First-principles data

We ran PBEsol on NbZrTi₂O₈ (Pmm2, No. 25) (remark: doubtful) and found that its density of states within about 0.4 eV of the Fermi level is 0.352 states/eV per atom and its spin polarisation near the Fermi level is 51.46 %.
When HfZr2NbS8 (Pmm2) is calculated with PBEsol (remark: doubtful), the density of states within about 0.4 eV of the Fermi level is 0.329 states/eV per atom.
When Ta₃Mo₂CrN₆ (C2/m, No. 12) (-2.25% biaxial strain in the (001) plane, other dimensions held) is calculated with r²SCAN, the density of states within about 0.4 eV of the Fermi level is 0.331 states/eV per atom.
We ran RPBE on CoSe (Cmcm) (-2% biaxial strain in the (001) plane) and found that its density of states within about 0.4 eV of the Fermi level is 0.948 states/eV per atom.
When Hf₂VN₃ (P-3m1, No. 164) is calculated with PBE, the density of states within about 0.4 eV of the Fermi level is 0.497 states/eV per atom.
When Ti₃C₂Sn (P6₃/mmc, No. 194) (on the lattice of Ti3C2Ge) is calculated with PBEsol, the density of states within about 0.4 eV of the Fermi level is 0.292 states/eV per atom.
We ran LDA on TeSe (P4/mmm, No. 123) and found that its density of states within about 0.4 eV of the Fermi level is 0.605 states/eV per atom.
We ran LDA+U on Li₂FeO₃ (C2/m, No. 12) (+2% biaxial strain in the (001) plane) and found that its density of states within about 0.4 eV of the Fermi level is 0.281 states/eV per atom, its spin polarisation near the Fermi level is 100 % and its largest spin moment on one atom is 3.653 μB.
We ran PBE on GeCd₃Zn₂O₆ (P3m1, No. 156) and found that its density of states within about 0.4 eV of the Fermi level is 0.066 states/eV per atom.
When SrMgPt₆O₈ (Pm-3, No. 200) is calculated with LDA (remark: doubtful), the density of states within about 0.4 eV of the Fermi level is 0.227 states/eV per atom.
When TiSn2PtS8 (P2/m) (-1.5% uniaxial strain along [100]) is calculated with optB88-vdW, the density of states within about 0.4 eV of the Fermi level is 0.165 states/eV per atom.
We ran LDA on G-phase Ti₆Ni₁₆Ge₇ and found that its density of states within about 0.4 eV of the Fermi level is 0.712 states/eV per atom.
When VMo₃Ge₄Si₄ (Imm2, No. 44) (+2.4% biaxial strain in the (001) plane, other dimensions held) is calculated with LDA, the density of states within about 0.4 eV of the Fermi level is 0.321 states/eV per atom.
When Li₂VSe₂ (Fmm2, No. 42) is calculated with r²SCAN, the density of states within about 0.4 eV of the Fermi level is 0.214 states/eV per atom, the spin polarisation near the Fermi level is 97.61 % and the largest spin moment on one atom is 2.556 μB.
We ran SCAN on Na₃AsTe₄ (I-42m, No. 121) (at 3 GPa) and found that its density of states within about 0.4 eV of the Fermi level is 0.263 states/eV per atom.
When Ti5NbC3N3 (P3m1) is calculated with PBE, the density of states within about 0.4 eV of the Fermi level is 0.337 states/eV per atom.
We ran PBEsol on CoS2 (Pa-3) (at 3 GPa) and found that its density of states within about 0.4 eV of the Fermi level is 0.693 states/eV per atom, its spin polarisation near the Fermi level is 6.14 % and its largest spin moment on one atom is 0.358 μB. In experiments on CoS2 (pyrite type, Pa-3) at ambient pressure, the ordered moment is 0.882 μB (single crystal, for Co, 20 K, unpolarised neutron diffraction).
When YAl2BN4 (Amm2) is calculated with LDA, the density of states within about 0.4 eV of the Fermi level is 0.113 states/eV per atom.
We ran r²SCAN+D3(BJ) on W₃SnSe₃Te₅ (Pm, No. 6) and found that its density of states within about 0.4 eV of the Fermi level is 0.370 states/eV per atom.
When iron digermanide (FeGe₂) (Fmmm, No. 69) (+1% biaxial strain in the (001) plane) is calculated with PBEsol, the density of states within about 0.4 eV of the Fermi level is 0.455 states/eV per atom, the largest spin moment on one atom is 1.317 μB, the energy relative to the unstrained cell is 2.603 meV/atom and the mean in-plane stress, positive in tension is 3.113 GPa. In experiments on unstrained FeGe2 (tetragonal Al2Cu type, I4/mcm), the ordered moment is 1.2 μB (for Fe).
When Mo₃NbS₈ (P-6m2, No. 187) is calculated with rev-vdW-DF2 (remark: doubtful), the density of states within about 0.4 eV of the Fermi level is 0.188 states/eV per atom.
When ZrTa₅C₆ (P-3m1, No. 164) (-3% biaxial strain in the (0001) plane) is calculated with PBEsol, the density of states within about 0.4 eV of the Fermi level is 0.300 states/eV per atom.
When ordered Ta₀.₅Nb₀.₅N (Amm2, No. 38) is calculated with PBEsol, the density of states within about 0.4 eV of the Fermi level is 0.094 states/eV per atom.
We ran PBE+D3(BJ) on V₃ReS₆Se₂ (P3m1, No. 156) and found that its density of states within about 0.4 eV of the Fermi level is 0.607 states/eV per atom, its spin polarisation near the Fermi level is -12.56 % and its largest spin moment on one atom is 0.707 μB.
When Al₂NAs (Cm, No. 8) (on the lattice of Ga2NAs) is calculated with r²SCAN, the density of states within about 0.4 eV of the Fermi level is 0.034 states/eV per atom.
When Pd2Pt6GeSi7 (Pm) is calculated with r²SCAN, the density of states within about 0.4 eV of the Fermi level is 0.251 states/eV per atom.
We ran r²SCAN on ZrNbN₂ (P3m1, No. 156) and found that its density of states within about 0.4 eV of the Fermi level is 0.389 states/eV per atom.
We ran r²SCAN on CrFe₂ (Fmmm, No. 69) (+1% biaxial strain in the (001) plane) and found that its density of states within about 0.4 eV of the Fermi level is 0.767 states/eV per atom and its largest spin moment on one atom is 2.432 μB.
When Ti₃VO₈ (C2/m, No. 12) is calculated with PBE (remark: doubtful), the density of states within about 0.4 eV of the Fermi level is 0.281 states/eV per atom and the spin polarisation near the Fermi level is 86.90 %.
When copper gallium oxide (CuGaO₂) (P3m1, No. 156) (-0.5% biaxial strain in the (0001) plane) is calculated with PBE+D3(BJ), the density of states within about 0.4 eV of the Fermi level is 0.385 states/eV per atom, the spin polarisation near the Fermi level is -21.29 % and the largest spin moment on one atom is 0.287 μB.
We ran TPSS on TiRuO₄ (P2₁/c, No. 14) and found that its density of states within about 0.4 eV of the Fermi level is 0.467 states/eV per atom, its spin polarisation near the Fermi level is -54.37 % and its largest spin moment on one atom is 0.996 μB.
When IrPtNi₆Si₈ (Pm, No. 6) (+2.4% biaxial strain in the (001) plane) is calculated with PBEsol, the density of states within about 0.4 eV of the Fermi level is 0.280 states/eV per atom, the energy relative to the unstrained cell is 12.78 meV/atom and the mean in-plane stress, positive in tension is 6.461 GPa.